DFT results

formula & space group & system & measured & functional & remark & calculated bandgap energy [eV] \\
\hline
In₂GaF₅ & No. 107 & +2% [110] uniaxial strain & - & DD-RSH-CAM & - & 4.59 \\
Mg₃ZnO₄ & No. 187 & +3% axial strain along [11-20] at fixed cross-section & - & r²SCANh & - & 3.73 \\
SrCrO₄ & No. 141 & - & SrCrO4 (P21/c): band gap = 2.44 eV (powder, UV-visible diffuse reflectance) & mBEEF & - & 2.59 \\
Ba₂ZnF₆ & No. 164 & - & - & hybrid DFT (HSE06) & - & 8.14 \\
BeCdHgS3 & P3m1 & - & - & DFT (PBEsol) & - & 0.81 \\
TiRu3C2N2 & I4/mmm & - & - & DFT (PBEsol) & - & 0.00 \\
GaAs & No. 136 & - & GaAs (F-43m): band gap = 1.42 eV (300 K) & r²SCANh & - & 1.47 \\
BaMg2Zn & R3m & - & - & DFT (r2SCAN) & - & 0.00 \\
La2CuBiS5 & Ima2 & - & - & GW (G0W0 from PBE) & - & 2.25 \\
TlBiS₂ & No. 166 & pressurized to 1 GPa & TlBiS2 (R-3m) at ambient pressure: band gap = 0.4 eV & hybrid DFT (HSE06) & - & 0.82 \\
GaAl₂P₂Sb & No. 119 & - & - & TM & - & 0.95 \\
ilmenite-type ZnSnO₃ & No. 148 & under biaxial strain of -3% in the (0001) plane & unstrained ZnSnO3 (R-3): optical gap = 3.7 eV (at an unstated temperature, by optical absorption) & DFT (PBEsol) & - & 1.65 \\
YIn₂AlN₄ & No. 82 & - & - & hybrid DFT (HSE06) & - & 2.24 \\
PdCu & No. 166 & - & PdCu (Pm-3m): band gap = 0 eV (metallic, no gap) & vdW-DF-cx & - & 0.00 \\
BaSrZnF6 & Imm2 & - & - & GW (G0W0 from r²SCAN) & - & 8.13 \\
Mg₂TiAl & No. 22 & - & - & DFT (PBEsol) & doubtful: it relaxed to a cell whose proportions differ from the given one's by over 8% & 0.00 \\
YMoO₄ & No. 15 & - & - & hybrid DFT (HSE06) & doubtful & 1.02 \\
AuAg₅ & No. 189 & - & - & DFT (r2SCAN) & - & 0.00 \\
TiTa₃Si₂ & No. 42 & +1.5% biaxial (001) strain at constant perpendicular cell length & - & hybrid DFT (HSE06) & - & 0.00 \\
Mg3Ir2RhIn3 & P-62m & - & - & DFT (r2SCAN) & - & 0.00 \\
Nb₄ZnC₂P & No. 187 & - & - & hybrid DFT (HSE06) & - & 0.00 \\
ZnIn₂Se₄ & No. 111 & under biaxial strain of -2% in the (001) plane & unstrained ZnIn2Se4 (defect chalcopyrite, I-4): band gap = 1.82 eV (photoelectric) & GW (G0W0 from r²SCAN) & - & 2.10 \\
In₂Al₅P₃Sb₄ & No. 160 & - & - & WC & - & 0.00 \\
TaVSi2SbP & P4mm & - & - & LAK & - & 0.00 \\